| Crystal | Symmetry | System | measured | Theory | Remark | Result |
|---|---|---|---|---|---|---|
| CsK2Na2H5 | C2/m | - | - | PBEsol | - | average volume per atom 21.1 Å³ per atom |
| LaYInAl | F-43m, No. 216 | - | - | LDA | - | E_f -0.47 eV/atom |
| MgHfIrGa | F-43m, No. 216 | - | - | LDA | - | calculated Eg^dir 1.193 eV |
| MgHgBeS3 | Imm2 | -1.5% biaxial strain in the (001) plane | - | HSEsol+SOC | - | calculated VBM–CBM gap 2.57 eV |
| KMgCuSe2 | P2/c, No. 13 | pressure: 4 GPa | - | r2SCAN | doubtful: two programs disagree under PBEsol | lowest optical phonon frequency at Γ (imaginary shown as negative) -51.33 cm-1 |
| KRbTiF4Cl2 | Cm, No. 8 | - | - | PBEsol | doubtful | hole conductivity effective mass (directional harmonic mean) 5.284 m_0 |
| CuGaSTe | I212121, No. 24 | - | - | SevenNet-l3i5 (machine-learned potential) | - | E_f -0.38 eV/atom |
| Ba2Ag3Ga | Pmm2 | - | - | r2SCAN | - | E_f -0.32 eV/atom |
| NbSiAs | P4/nmm, No. 129 | biaxial ε∥ = -1%, (110) plane | unstrained NbSiAs (P4/nmm): volume 16.04 Å³/atom (diffraction) | HSE03 | - | average volume per atom 15.7 Å³ per atom |
| LaCo2B2 | Fddd | - | - | HSE06 | doubtful: it includes the strain energy of another functional's geometry | E_f -0.21 eV/atom |
| PbGe3 | C2/m, No. 12 | - | - | LDA | doubtful: it includes the strain energy of another functional's geometry | E_f 0.18 eV/atom |
| RbKSb2S4 | C2, No. 5 | biaxial ε∥ = +1.6%, (001) plane | - | PBEsol | without LO-TO splitting | highest Γ-point phonon frequency 329 cm-1 |
| HgZn3Se3Te | P3m1, No. 156 | - | - | Stillinger-Weber (force field) | - | G_VRH 24.63 GPa; Young's modulus (Voigt–Reuss–Hill average) 65.78 GPa; C11 109.9 GPa; C12 54.32 GPa; C13 45.79 GPa; C33 92.77 GPa |
| Pb2CaS3 | P-3m1, No. 164 | - | - | PET-OMat-S (machine-learned potential) | - | incompressibility 54 GPa |
| Zn3Se2O | Cmc21, No. 36 | - | - | r2SCAN | - | hole conductivity effective mass (directional harmonic mean) 0.858 m_0; maximum zone-centre vibrational frequency of the computational cell 451.0 cm-1; excess enthalpy over a mechanical mixture of P63mc ZnO and P63mc ZnSe 67.05 meV atom⁻¹ |
| zinc-blende MgTe | - | -1.2% strain applied along the [110] axis | unstrained MgTe (P63mc): volume 33.00 Å³/atom (diffraction) | vdW-DF | - | average volume per atom 35.4 Å³ per atom |